Calculated properties

1. Ba2TiO4 in I4/mmm: rigid-ion Morse (force field) volume 15.3 Å³/atom; vs experiment: Ba2TiO4 (P21/c): volume 17.61 Å³/atom (diffraction)